Computed values

NiCo2Sn2 (P-6m2, no. 187); PBEsol (remark: not the ground state; without LO-TO splitting); maximum zone-center phonon frequency (no LO-TO splitting): 287 cm^-1
PbTe (P63/mmc, no. 194), uniaxially strained by -0.8% along [11-20]; PBEsol (remark: without LO-TO splitting); maximum zone-center phonon frequency (no LO-TO splitting): 108 cm^-1; vs measured: unstrained PbTe (rocksalt, Fm-3m): highest zone-centre phonon = 25.81 cm⁻¹ (single crystal, 100 K, inelastic neutron scattering)
NbRh (P4/mmm), +1.6% biaxial strain in the (100) plane; HSE06 (remark: without LO-TO splitting); maximum zone-center phonon frequency (no LO-TO splitting): 209 cm^-1
Cd2Zn2S3Te (R3m, no. 160), (0001)-plane biaxial strain: -1%; Stillinger-Weber (force field) (remark: without LO-TO splitting); maximum zone-center phonon frequency (no LO-TO splitting): 441 cm^-1
InGa2AsP2 (I-4m2, no. 119); r²SCAN (remark: without LO-TO splitting); maximum zone-center phonon frequency (no LO-TO splitting): 356 cm^-1
Ca2SnF8 (C2/m, no. 12); PBEsol (remark: without LO-TO splitting); maximum zone-center phonon frequency (no LO-TO splitting): 604 cm^-1
InGeSb2 (R-3m, no. 166); optB88-vdW (remark: without LO-TO splitting); maximum zone-center phonon frequency (no LO-TO splitting): 125 cm^-1
Au2HgSiTe4 (I-42m, no. 121); PET-OMat-S (machine-learned potential) (remark: without LO-TO splitting); maximum zone-center phonon frequency (no LO-TO splitting): 304 cm^-1
chalcopyrite AuInTe2; PET-MAD-S 1.6+D3(BJ) (machine-learned potential) (remark: without LO-TO splitting); maximum zone-center phonon frequency (no LO-TO splitting): 169 cm^-1
D03 Fe3Al; r²SCAN (remark: without LO-TO splitting); maximum zone-center phonon frequency (no LO-TO splitting): 354 cm^-1
Y2SH4 (R-3m, no. 166); r²SCAN (remark: without LO-TO splitting); maximum zone-center phonon frequency (no LO-TO splitting): 1262 cm^-1
Ga5AlPBi5 (P3m1, no. 156); PET-OMat-S (machine-learned potential) (remark: without LO-TO splitting); maximum zone-center phonon frequency (no LO-TO splitting): 301 cm^-1
Ba2Au3 (R-3m, no. 166); PBEsol (remark: without LO-TO splitting); maximum zone-center phonon frequency (no LO-TO splitting): 119 cm^-1
Zr3SSeTe4 (P3m1, no. 156), (0001)-plane biaxial strain: +2%; r²SCAN+rVV10 (remark: without LO-TO splitting); maximum zone-center phonon frequency (no LO-TO splitting): 271 cm^-1
Rb2SeI4 (I4/mmm); PBEsol (remark: without LO-TO splitting); maximum zone-center phonon frequency (no LO-TO splitting): 154 cm^-1
LaAuGa6 (P4/mmm, no. 123), (100)-plane biaxial strain: -2%; HSE06 (remark: without LO-TO splitting); maximum zone-center phonon frequency (no LO-TO splitting): 268 cm^-1
In6P2As3Sb (P3m1, no. 156); PBEsol (remark: without LO-TO splitting); maximum zone-center phonon frequency (no LO-TO splitting): 310 cm^-1
HfNb2Te6 (P-31m, no. 162); r²SCAN+D3(BJ) (remark: without LO-TO splitting); maximum zone-center phonon frequency (no LO-TO splitting): 236 cm^-1
LaCoP (I41md, no. 109), (001)-plane biaxial strain: +0.8%; r²SCAN (remark: without LO-TO splitting); maximum zone-center phonon frequency (no LO-TO splitting): 308 cm^-1
BaSrCu4 (Immm, no. 71); r²SCAN (remark: without LO-TO splitting); maximum zone-center phonon frequency (no LO-TO splitting): 171 cm^-1
CsClF2 (C2/m, no. 12); PET-MAD-S 1.6+D3(BJ) (machine-learned potential) (remark: without LO-TO splitting); maximum zone-center phonon frequency (no LO-TO splitting): 459 cm^-1
Nb2Se5 (C2/c); MACE-MPA-0 (machine-learned potential) (remark: without LO-TO splitting); maximum zone-center phonon frequency (no LO-TO splitting): 248 cm^-1
NaBC (P-6m2, no. 187); PET-OMAD-S (machine-learned potential) (remark: without LO-TO splitting); maximum zone-center phonon frequency (no LO-TO splitting): 938 cm^-1
HgZnSe2 (I-42d), at 4.5 GPa; HSE06 (remark: without LO-TO splitting); maximum zone-center phonon frequency (no LO-TO splitting): 243 cm^-1